Simulation summary

According to DFT (r2SCAN), CaPd2Ge2 (space group I4/mmm, no. 139) has a formation enthalpy of -0.73 eV atom⁻¹.
At the DFT (r2SCAN) level, AgCuI2 (space group Pccm) shows an effective hole mass m_h* along the direction of largest mass of 1.42 m0, a separation ΔE between the top valence band and the next lower band at the hole band edge of 0.04 eV, a minimum energy separation to the next conduction band for states near the CBM of 1.21 eV, a smallest energy separation to the next band among states near the valence band maximum of 0.00 eV and an average intralayer effective mass of electrons at the r²SCAN level of 0.25 m0.
According to r2SCAN+rVV10, CsAgH2 (space group P4/mmm, no. 123) has a formation enthalpy of -0.10 eV atom⁻¹.
According to an optimally tuned hybrid with spin-orbit coupling, indium(I) bromide (space group Cmcm, no. 63) has a calculated band gap of 1.74 eV. Experiment gives it a band gap of 2.13 eV (an indirect exciton gap, at 2 K, by wavelength-modulated absorption, on a single crystal).
According to DFT (r2SCAN), ThBN (space group Cmcm, no. 63) has a calculated band gap of 0.00 eV.
According to hybrid DFT (HSE06), Zn2SeS (space group P-4m2, no. 115) has a calculated smallest valence-to-conduction band separation at the same k-point of 2.76 eV.
At the an optimally tuned hybrid with spin-orbit coupling level, Sn2OF2 (space group C2/m, no. 12) shows a calculated band gap of 4.00 eV.
At the r2SCAN+D4 level, 1T-titanium(IV) sulfide shows a calculated Kane energy at the minimum direct band gap of 2.02 eV.